According to GGA-PBE, ZrTi$_3$Ge$_4$Si$_4$ (space group C2) (+1% uniaxial strain along [001], other dimensions held) has a calculated bandgap of 0.00 eV.

According to LDA, Mo$_3$WSe$_8$ (space group Imm2) (+3.6% biaxial strain in the (010) plane, other dimensions held) has a calculated bandgap of 0.52 eV.

At the PBE0@PBE level, WSSe (space group P-3m1) shows a calculated bandgap of 1.80 eV. When WSSe (P3m1) is measured, the optical gap is 1.84 eV (film, 1 layer, photoluminescence band centre).

At the HSE06@PBE level, CuPt-ordered InAlP$_2$ (space group R3m) (-4.5% biaxial strain in the (0001) plane, other dimensions held) shows a calculated bandgap of 1.63 eV. Experimentally, In0.5Al0.5P (zincblende random alloy, F-43m) has a smallest direct gap of 2.6 eV (film, low-temperature optical absorption).

At the LDA level, W$_4$S$_5$Se$_3$ (space group P3m1) (-1% biaxial strain in the (0001) plane) shows a calculated bandgap of 0.52 eV.

At the GW (G0W0@PBE) level, Na2LiAlH6 (space group Fm-3m) (+2% uniaxial strain along [110]) shows a calculated bandgap of 4.87 eV.

According to LDA, In2GeSiO7 (space group Cm) (+1% biaxial strain in the (001) plane) has a calculated bandgap of 2.30 eV.

According to rSCAN, FePO4 (space group Cmcm) (no spin) has a calculated bandgap of 0.00 eV.

At the rev-vdW-DF2 level, HfGeO$_4$ (space group P321) (at 0.5 GPa) shows a calculated bandgap of 3.86 eV.

According to HSE06@PBE, SiGeC$_{14}$ (space group Imm2) (+1.5% biaxial strain in the (100) plane, other dimensions held) has a calculated bandgap of 2.26 eV.

At the GGA-PBE level, CdSiNSb (space group P3m1) (+0.75% uniaxial strain along [1-100]) shows a calculated bandgap of 0.00 eV.

According to PBE0, GeSi3O8 (space group P-4) has a calculated bandgap of 7.76 eV.

According to r²SCAN, orthorhombic perovskite BaTiO$_3$ (-1.6% biaxial strain in the (001) plane) has a calculated bandgap of 2.59 eV. When unstrained BaTiO3 (tetragonal perovskite) is measured, the band gap is 3.2 eV (approximate value).

According to HSE06@PBE, HfSi2O6 (space group C222) has a calculated bandgap of 6.75 eV.

At the LDA level, MoSTe (space group P-3m1) (+1.6% biaxial strain in the (0001) plane, other dimensions held) shows a calculated bandgap of 0.00 eV.

At the GGA-PBE level, ZrSi$_2$N$_4$ (space group R3m) (+1.2% biaxial strain in the (0001) plane) shows a calculated bandgap of 2.18 eV.

At the HSEsol level, In7AlP3Sb5 (space group P3m1) (+2.4% biaxial strain in the (0001) plane) shows a calculated bandgap of 0.00 eV.

At the vdW-DF-C09 level, Ga3AlP2As2 (space group Cm) shows a calculated bandgap of 1.17 eV.

According to LDA, MgO has a calculated bandgap of 4.82 eV. Measurements on MgO (Fm-3m) find a band gap of 7.8 eV (magnesia).

At the GGA-PBEsol level, L12 NiAu$_3$ (space group Pm-3m) (-1.5% uniaxial strain along [110]) shows a calculated bandgap of 0.00 eV.

At the HSE level, ScCu$_2$GaO$_4$ (space group P-3m1) (+1.6% uniaxial strain along [0001]) shows a calculated bandgap of 2.48 eV.

According to HSE06+D3(BJ), LiMgBi (space group P4/nmm) has a calculated bandgap of 0.00 eV. When LiMgBi (antifluorite type, F-43m) is measured, the band gap is 0.4 eV.

At the LDA level, Ca$_3$NAs (space group Pm-3m) (on the lattice of Ca3NP) shows a calculated bandgap of 0.48 eV.

At the HSE06@PBE level, ZrI4 (space group P2/c) (at 6 GPa) shows a calculated bandgap of 1.91 eV.